* cubic K2Sn2O3: HSE06 calculated minimum direct band gap 1.95 eV, calculated SOC-corrected band gap 1.82 eV, density 4.05 g/cm³, formation energy ΔEcp relative to the most competing phases -49 meV per atom [experimental value: K2Sn2O3 (rhombohedral, R-3m): density 3.98 g/cm³]
* monoclinic In3Ga3As2Se6 (space group Pm): HSE06 calculated minimum direct band gap 1.26 eV, calculated SOC-corrected band gap 1.23 eV
* hexagonal titania (space group P6222): HSE06 calculated minimum direct band gap 5.20 eV, density 2.26 g/cm³, formation energy ΔEcp relative to the most competing phases 74 meV per atom [experimental value: TiO2 (anatase, I41/amd): smallest direct gap 3.5 eV; TiO2 (tetragonal): density 4.23 g/cm³ (298 K)]
* orthorhombic lanthanum indate: HSEsol calculated minimum direct band gap 4.43 eV, calculated SOC-corrected band gap 4.43 eV, density 7.34 g/cm³, formation energy ΔEcp relative to the most competing phases -30 meV per atom
* monoclinic magnesium dimolybdate (space group P21/c): HSE06 calculated minimum direct band gap 5.31 eV, calculated SOC-corrected band gap 5.31 eV, density 3.35 g/cm³, formation energy ΔEcp relative to the most competing phases 8 meV per atom
* tetragonal CaCdBe2F8 (space group I-4): HSE06 calculated minimum direct band gap 8.09 eV
* rhombohedral SrMn4(PO4)6 (space group R-3): HSE06 calculated minimum direct band gap 3.26 eV, density 3.52 g/cm³, formation energy ΔEcp relative to the most competing phases 50 meV per atom
* monoclinic LiGeSi3As4 (space group C2/m): HSE06 calculated minimum direct band gap 1.51 eV
* fluorite-type magnesium fluoride: HSE06 calculated minimum direct band gap 9.50 eV [experimental value: MgF2 (P42/mnm): band gap 12.2 eV]
* triclinic Sr4AgO6 (space group P-1): HSE06 calculated minimum direct band gap 1.55 eV
* monoclinic Ta2SiO7 (space group C2/c): HSE06 calculated minimum direct band gap 5.20 eV, calculated SOC-corrected band gap 5.15 eV
* tetragonal nickel dinitrate (space group I41/a): r²SCAN+U+rVV10 calculated minimum direct band gap 3.49 eV
* cubic strontium germanate (space group Pm-3m): HSE06 calculated minimum direct band gap 2.69 eV, calculated SOC-corrected band gap 1.97 eV [experimental value: smallest direct gap 3.5 eV (cubic perovskite), band gap 2.7 eV (cubic perovskite)]
* Ga(OH)2F (space group P-1): HSE06 calculated minimum direct band gap 6.03 eV
* monoclinic uranyl selenite (space group P21/m): HSE06 calculated minimum direct band gap 4.12 eV, calculated SOC-corrected band gap 3.80 eV
* rhombohedral La4Ti3O12 (space group R-3): HSE06 calculated minimum direct band gap 4.65 eV, density 6.37 g/cm³, formation energy ΔEcp relative to the most competing phases 28 meV per atom [experimental value: band gap 3.95 eV (powder, diffuse reflectance onset)]
* orthorhombic Li4ZnTeO6 (space group Fdd2): HSE06 calculated minimum direct band gap 5.10 eV, density 4.71 g/cm³, formation energy ΔEcp relative to the most competing phases -5 meV per atom
* tetragonal LiCaCuZrF8 (space group I-4): HSE06 calculated minimum direct band gap 3.94 eV, density 3.97 g/cm³
* tetragonal SrB2C2 (space group I4/mcm): HSE06 calculated minimum direct band gap 1.40 eV, calculated SOC-corrected band gap 0.87 eV, density 3.75 g/cm³, formation energy ΔEcp relative to the most competing phases -12 meV per atom
* Mg5Mn2Fe3H20 (space group R3): HSE06 calculated minimum direct band gap 3.58 eV
* hexagonal barium fluoride (space group P-62m): HSE06 calculated minimum direct band gap 8.42 eV, calculated SOC-corrected band gap 8.36 eV [experimental value: BaF2 (Fm-3m): smallest direct gap 11.0 eV (far-UV reflectance); BaF2 (cubic fluorite, Fm-3m): band gap 11.0 eV]
* cubic Gd3Sb5O12 (space group I-43m): HSE06 calculated minimum direct band gap 4.27 eV
* cubic strontium peroxide (space group Pa-3): HSE06 calculated minimum direct band gap 5.18 eV
* monoclinic Ca2Si3O8 (space group P21/c): HSE06 calculated minimum direct band gap 6.40 eV, density 2.77 g/cm³, formation energy ΔEcp relative to the most competing phases 49 meV per atom